Simulation summary

With GGA-PBEsol, we obtain for PdTe2 in P-3m1 a lattice constant a of 4.036 Å, a lattice constant c of 5.085 Å, a density of 8.373 g/cm³, a mean distance to the nearest neighbour of 2.697 Å and a mean distance from Pd to its 6 nearest neighbours of 2.697 Å. Measurements on PdTe2 (P-3m1) find a = 4.036, c = 5.13 Å (CdI2 type, polycrystal) and a density of 8.3 g/cm³ (Cd(OH)2 (C6) type, single crystal, X-ray density).
Calculations on Mn<sub>4</sub>Al<sub>3</sub>Si in P4/mmm with GGA-PBEsol yield a lattice constant a of 2.838 Å, a lattice constant c of 11.88 Å, a density of 5.706 g/cm³, a mean distance to the nearest neighbour of 2.477 Å, a shortest distance from Si to its first shell of neighbours of 2.383 Å and a longest distance from Si to its first shell of neighbours of 2.383 Å.
With r2SCAN+D3(BJ), we obtain for ZrSn<sub>2</sub>S<sub>3</sub>Se<sub>3</sub> in P3m1 a lattice constant a of 3.744 Å, a lattice constant c of 18.20 Å, a density of 4.972 g/cm³, a mean distance to the nearest neighbour of 2.632 Å, a shortest distance from Se to its first shell of neighbours of 2.684 Å and a longest distance from Se to its first shell of neighbours of 2.689 Å.
Calculations on SrCuBi in I41md with r²SCAN yield a lattice constant a of 4.594 Å, a lattice constant c of 15.94 Å, a density of 7.111 g/cm³ and a mean distance to the nearest neighbour of 2.937 Å.
With r²SCAN, we obtain for SrHgSn in P63mc (-1% uniaxial strain along [0001]) a lattice constant a of 4.940 Å, a lattice constant c of 8.274 Å, a density of 7.728 g/cm³, a mean distance to the nearest neighbour of 3.056 Å, a shortest distance from Sr to its first shell of neighbours of 3.308 Å and a longest distance from Sr to its first shell of neighbours of 4.137 Å.
Calculations on Ca<sub>2</sub>MgNi<sub>2</sub> in Immm with r²SCAN yield a lattice constant a of 4.146 Å, a lattice constant b of 5.674 Å, a lattice constant c of 8.886 Å, a density of 3.525 g/cm³ and a mean distance to the nearest neighbour of 2.661 Å.
Calculations on CrB-type NbB with r²SCAN yield a lattice constant a of 3.298 Å, a lattice constant b of 8.744 Å, a lattice constant c of 3.167 Å, a density of 7.542 g/cm³, a mean distance to the nearest neighbour of 2.146 Å and a shortest distance from Nb to its first shell of neighbours of 2.409 Å. In the lab, it shows a = 3.296, b = 8.722, c = 3.165 Å (polycrystal, 295 K, powder X-ray diffraction, on the paper's own axes) and a density of 7.561 g/cm³ (X-ray density).
With HSE, we obtain for Pb<sub>2</sub>Sn<sub>2</sub>SeTe<sub>3</sub> in R3m (under biaxial strain of -1% in the (0001) plane) a lattice constant a of 4.438 Å, a lattice constant c of 44.87 Å, a density of 7.249 g/cm³, a mean distance to the nearest neighbour of 3.081 Å, a shortest distance from Se to its first shell of neighbours of 2.952 Å and a longest distance from Se to its first shell of neighbours of 3.219 Å.
Calculations on Y<sub>2</sub>AlN<sub>3</sub> in Immm with r²SCAN yield a lattice constant a of 3.249 Å, a lattice constant b of 4.815 Å, a lattice constant c of 9.771 Å, a density of 5.362 g/cm³, a mean distance to the nearest neighbour of 2.231 Å and a shortest distance from N to its first shell of neighbours of 2.169 Å.
With r²SCAN, we obtain for AgAlSiSe4 in I-4 (+1% uniaxial strain along [001]) a lattice constant a of 5.797 Å, a lattice constant c of 10.33 Å, a density of 4.581 g/cm³, a mean distance to the nearest neighbour of 2.361 Å, a shortest distance from Si to its first shell of neighbours of 2.292 Å and a longest distance from Si to its first shell of neighbours of 2.292 Å.
With HSE, we obtain for stannite-type CuMn2InSe4 in I-42m a lattice constant a of 5.866 Å, a lattice constant c of 11.78 Å, a density of 4.950 g/cm³, a mean distance to the nearest neighbour of 2.504 Å, a shortest distance from Mn to its first shell of neighbours of 2.555 Å and a longest distance from Mn to its first shell of neighbours of 2.555 Å. As measured, it has a = 5.811, c = 11.574 Å (powder X-ray diffraction).
With r2SCAN+rVV10, we obtain for alpha-PbO (uniaxial strain ∥ [001]: +3%) a lattice constant a of 3.977 Å, a density of 9.118 g/cm³, a mean distance to the nearest neighbour of 2.320 Å, a shortest distance from O to its first shell of neighbours of 2.320 Å, a longest distance from O to its first shell of neighbours of 2.320 Å and a mean transverse strain of -0.345 %. As measured, unstrained PbO (PbO type, P4/nmm) has a = 3.97, c = 5 Å. As measured, unstrained PbO (α, P4/nmm) has a density of 9.13 g/cm³.
With r²SCAN, we obtain for HfRu<sub>2</sub>B<sub>2</sub> in I4/mmm (P = 4 GPa) a lattice constant a of 3.713 Å, a lattice constant c of 8.590 Å, a density of 11.28 g/cm³, a mean distance to the nearest neighbour of 2.186 Å, a shortest distance from Hf to its first shell of neighbours of 2.784 Å and a longest distance from Hf to its first shell of neighbours of 2.839 Å.
With r²SCAN, we obtain for chalcopyrite ZnSiAs<sub>2</sub> a lattice constant a of 5.606 Å, a lattice constant c of 10.93 Å, a density of 4.706 g/cm³, a mean distance to the nearest neighbour of 2.387 Å and a mean distance from As to its 4 nearest neighbours of 2.408 Å. When ZnSiAs2 (I-42d) is measured, a = 5.61, c = 10.88 Å and the density is 4.7 g/cm³ (chalcopyrite).
With r²SCAN, we obtain for SrHN in I4mm a lattice constant a of 3.785 Å, a lattice constant c of 5.994 Å, a density of 3.969 g/cm³ and a mean distance to the nearest neighbour of 1.500 Å.
With r²SCAN, we obtain for CrHfAs<sub>2</sub> in P-3m1 a lattice constant a of 3.708 Å, a lattice constant c of 6.210 Å, a density of 8.541 g/cm³ and a mean distance to the nearest neighbour of 2.609 Å.
Calculations on La<sub>2</sub>SeO<sub>5</sub> in Aem2 with r²SCAN yield a lattice constant a of 11.24 Å, a lattice constant b of 16.71 Å, a lattice constant c of 5.720 Å, a density of 5.401 g/cm³, a mean distance to the nearest neighbour of 1.984 Å and a shortest distance from O to its first shell of neighbours of 1.690 Å.
Calculations on Tl<sub>2</sub>Au<sub>2</sub>Se<sub>3</sub>S in Amm2 (uniaxial strain ∥ [010]: +1.2%) with r²SCAN yield a lattice constant a of 3.619 Å, a lattice constant b of 11.04 Å, a lattice constant c of 10.94 Å, a density of 8.151 g/cm³, a mean distance to the nearest neighbour of 2.688 Å and a shortest distance from S to its first shell of neighbours of 2.393 Å.
With HSE, we obtain for LaCu2InO4 in P-3m1 a lattice constant a of 3.597 Å, a lattice constant c of 11.44 Å, a density of 5.763 g/cm³ and a mean distance to the nearest neighbour of 1.944 Å.
Calculations on RuCo<sub>2</sub>Ni<sub>2</sub> in R-3m (under biaxial strain of +0.8% in the (0001) plane) with r²SCAN yield a lattice constant a of 2.556 Å, a lattice constant c of 30.53 Å, a density of 9.698 g/cm³, a mean distance to the nearest neighbour of 2.484 Å, a shortest distance from Ru to its first shell of neighbours of 2.556 Å and a longest distance from Ru to its first shell of neighbours of 2.576 Å.
With r2SCAN+rVV10, we obtain for Pt<sub>3</sub>TeS<sub>2</sub>Se<sub>3</sub> in Cm a lattice constant a of 12.45 Å, a lattice constant b of 3.719 Å, a lattice constant c of 8.341 Å, a density of 8.811 g/cm³, a mean distance to the nearest neighbour of 2.473 Å and a β of the conventional cell of 98.40 °.
Calculations on BaCF in C2/m (under biaxial strain of +1.2% in the (001) plane) with r²SCAN yield a lattice constant a of 7.807 Å, a lattice constant b of 4.435 Å, a lattice constant c of 7.574 Å, a density of 4.279 g/cm³, a mean distance to the nearest neighbour of 2.175 Å and a shortest distance from Ba to its first shell of neighbours of 2.636 Å.
Calculations on AlGa<sub>2</sub>P<sub>2</sub>Sb in Cm (under biaxial strain of -1% in the (100) plane) with r²SCAN yield a lattice constant a of 13.35 Å, a lattice constant b of 3.979 Å, a lattice constant c of 5.629 Å, a density of 4.286 g/cm³, a mean distance to the nearest neighbour of 2.401 Å and a shortest distance from Sb to its first shell of neighbours of 2.574 Å.
With HSE, we obtain for Ag<sub>2</sub>GeS<sub>3</sub> in Cc (under biaxial strain of -0.5% in the (010) plane) a lattice constant a of 6.772 Å, a lattice constant b of 12.46 Å, a lattice constant c of 6.620 Å, a density of 4.743 g/cm³, a mean distance to the nearest neighbour of 2.310 Å and a shortest distance from Ge to its first shell of neighbours of 2.168 Å. When unstrained Ag2GeS3 (orthorhombic, Cmc21) is measured, the density is 4.82 g/cm³ (experimental).
Calculations on YHfPt<sub>4</sub>Ga<sub>2</sub> in P-6m2 with r²SCAN yield a lattice constant a of 4.303 Å, a lattice constant c of 8.915 Å, a density of 13.79 g/cm³ and a mean distance to the nearest neighbour of 2.664 Å.
Calculations on Cu4TiS4 in I-42m with r²SCAN yield a lattice constant a of 5.414 Å, a lattice constant c of 10.55 Å, a density of 4.622 g/cm³ and a mean distance to the nearest neighbour of 2.302 Å.
Calculations on As<sub>2</sub>SiO<sub>5</sub> in Cmc2<sub>1</sub> with GGA-PBEsol (remark: doubtful) yield a lattice constant a of 17.05 Å.
Calculations on ZnV<sub>2</sub>O<sub>6</sub> in Amm2 (P = 2 GPa) with r²SCAN yield a lattice constant a of 5.115 Å, a lattice constant b of 5.355 Å, a lattice constant c of 9.486 Å, a density of 3.364 g/cm³, a mean distance to the nearest neighbour of 1.740 Å and a shortest distance from V to its first shell of neighbours of 1.571 Å. Measurements on ZnV2O6 (C2) at ambient pressure find a density of 4.38 g/cm³ (single crystal, X-ray density).
Calculations on Ce<sub>4</sub>Mn<sub>4</sub>SiGe<sub>3</sub> in I4mm (P = 20 GPa) with r²SCAN yield a lattice constant a of 5.689 Å, a lattice constant c of 12.10 Å, a density of 8.706 g/cm³, a mean distance to the nearest neighbour of 2.462 Å, a shortest distance from Si to its first shell of neighbours of 2.292 Å and a longest distance from Si to its first shell of neighbours of 2.292 Å.
Calculations on ordered GaP<sub>0.8</sub>Sb<sub>0.2</sub> in Imm2 (under biaxial strain of -0.5% in the (100) plane) with HSE yield a lattice constant a of 3.964 Å, a lattice constant b of 19.70 Å, a lattice constant c of 5.563 Å, a density of 4.543 g/cm³, a mean distance to the nearest neighbour of 2.382 Å and a shortest distance from Sb to its first shell of neighbours of 2.562 Å.
Calculations on CuGeP2 in I-42d with r²SCAN yield a lattice constant a of 5.324 Å, a lattice constant c of 10.49 Å, a density of 4.427 g/cm³, a mean distance to the nearest neighbour of 2.272 Å, a shortest distance from Ge to its first shell of neighbours of 2.341 Å and a longest distance from Ge to its first shell of neighbours of 2.341 Å.
With HSE06+D3, we obtain for ordered Hf<sub>0.5</sub>Zr<sub>0.5</sub>S<sub>2</sub> in P2/m a lattice constant a of 6.303 Å, a lattice constant b of 3.639 Å, a lattice constant c of 12.31 Å, a density of 4.750 g/cm³, a mean distance to the nearest neighbour of 2.536 Å and a β of the conventional cell of 99.67 °.